Calculated properties

At the PET-OMat-S (machine-learned potential) level, Rh3Ru4Ti (Pmm2) shows a formation energy per atom of -0.15 eV per atom.
According to PET-OMat-S+D3(BJ) (machine-learned potential), a sheet of Sn4SSe7 (Cm) (1 layer) has a formation energy per atom of -0.31 eV per atom.
At the PET-OMat-S (machine-learned potential) level, Sc4P3N (Pm-3m, No. 221) shows a formation energy per atom of -1.36 eV per atom.
According to SevenNet-l3i5 (machine-learned potential), H6InGaN2F6 (Cm, No. 8) has a formation energy per atom of -1.56 eV per atom.
In experiments on CaGeO3 (P-1), the formation enthalpy is -1280 kJ/mol, or -2.66 eV/atom (298 K, thermochemical tables). According to DFT (r2SCAN), CaGeO3 wollastonite has a formation energy per atom of -2.52 eV per atom.
According to vdW-DF2, a 2D sheet of Nb4GeSe8 (C2/m, No. 12) (1 layer) (remark: doubtful: it includes the strain energy of another functional's geometry) has a formation energy per atom of -0.59 eV per atom.
At the TM level, Ti2Cr (I4/mmm) (remark: doubtful: it includes the strain energy of another functional's geometry) shows a formation energy per atom of 0.09 eV per atom.
According to DFT-PBEsol, CsK2Li3Se3O12 (Imm2, No. 44) (remark: doubtful: the cell's symmetry or starting geometry may have kept it from a lower structure) has a formation energy per atom of -1.44 eV per atom.
According to DFT (LDA), MgZrPdCu (F-43m, No. 216) (remark: doubtful: it includes the strain energy of another functional's geometry) has a formation energy per atom of -0.42 eV per atom.
At the DFT-PBEsol level, La4Cu6ZnCdSn8 (I-42m, No. 121) shows a formation energy per atom of -0.49 eV per atom.
According to DFT (LDA), Sc4GeBiTe2 (P2/m) (remark: doubtful: it includes the strain energy of another functional's geometry) has a formation energy per atom of -1.03 eV per atom.
According to DFT (r2SCAN), AuGaSe2 (Pna21, No. 33) has a formation energy per atom of -0.42 eV per atom.
According to DFT-PBEsol, SrSn2As2 (R-3m, No. 166) has a formation energy per atom of -0.57 eV per atom.
At the OFR2 level, Pd4As (P-421c, No. 114) (remark: doubtful: it includes the strain energy of another functional's geometry) shows a formation energy per atom of -0.27 eV per atom.
According to DFT-PBEsol, Al5N4P (Imm2, No. 44) has a formation energy per atom of -1.17 eV per atom.
According to vdW-DF2, Mo2Re2S5Se3 (Pm) (remark: doubtful: it includes the strain energy of another functional's geometry) has a formation energy per atom of -0.43 eV per atom.